Calculated properties

With MS0, we obtain for BNbO4 [No. 216] a V/N of 18 Å^3/atom. As measured, BNbO4 (I41/amd) has a volume of 8.81 Å³/atom (diffraction).
Calculations on ordered Ba0.75Sr0.25O [No. 65] with r2SCAN meta-GGA yield a V/N of 20 Å^3/atom.
Calculations on ZrAuGa [P63mc] with DFT-LDA yield a V/N of 18 Å^3/atom.
Calculations on ε-Au3In (-0.75% (001) biaxial strain) with DFT (PBEsol) yield a V/N of 18 Å^3/atom. When unstrained Au3In (Pmmn) is measured, the volume is 17.98 Å³/atom (diffraction).
Calculations on Pt5Ti [No. 65] with HSE06 hybrid DFT yield a V/N of 15 Å^3/atom.
With DFT (PBEsol), we obtain for CrAu2 [P63/mmc] (remark: not the ground state) a V/N of 16 Å^3/atom.
With PET-OMAD-S (machine-learned potential), we obtain for Cu2HgSnSe2Te2 [Fmm2] a V/N of 27 Å^3/atom.
Calculations on B33 NiZr [No. 63] with DFT-LDA yield a V/N of 16 Å^3/atom. When it is measured, the volume is 16.65 Å³/atom (diffraction).
With r²SCAN-L, we obtain for V4GePN2 [P-6m2] a V/N of 11 Å^3/atom.
Calculations on Br6INa [No. 148] with r2SCAN meta-GGA yield a V/N of 33 Å^3/atom.
With r2SCAN meta-GGA, we obtain for ordered Zn0.25Cd0.75S0.5Se0.5 [No. 160] a V/N of 21 Å^3/atom.
With r2SCAN meta-GGA, we obtain for ZnTaPt2 [Pmm2] a V/N of 16 Å^3/atom.